Calculated properties

r²SCAN gives Cl1 Na3 O4 W1 [P4/nmm, No. 129] a lattice constant a of 7.453 Å and a lattice constant c of 5.296 Å. When it is measured, a = 7.518, c = 5.36 Å (293 K, diffraction).
optB88-vdW predicts that pentacalcium fluoride triphosphate [P6₃/m, No. 176] has a lattice constant a of 9.392 Å and a lattice constant c of 6.871 Å. In experiments on it, a = 9.36, c = 6.88 Å (apatite, X-ray diffraction).
OFR2 predicts that hexagonal dipalladium silicide has a lattice constant a of 6.436 Å and a lattice constant c of 3.504 Å. In experiments on it, a = 6.49, c = 3.45 Å (C22 type).
HSEsol gives TbInO3 [P63cm] a lattice constant a of 6.257 Å and a lattice constant c of 12.161 Å. Experiment gives TbInO3 (P63cm) a = 6.319, c = 12.295 Å (hexagonal YMnO3 type).
r²SCAN+D4 predicts that perovskite barium metastannate has a lattice constant a of 4.123 Å. When it is measured, a = 4.116 Å (cubic perovskite).
BEEF-vdW gives A-type dicerium trioxide a lattice constant a of 3.892 Å and a lattice constant c of 6.181 Å. When it is measured, a = 3.88, c = 6.06 Å (D5_2 type, trigonal).
AM05 gives lime (CaO) a lattice constant a of 4.778 Å. When it is measured, a = 4.817 Å (293 K, diffraction).
PBEsol gives δ-Er2S3 [P21/m] a lattice constant a of 9.989 Å, a lattice constant b of 3.930 Å, a lattice constant c of 17.263 Å and a cell angle β of 98.68 degrees.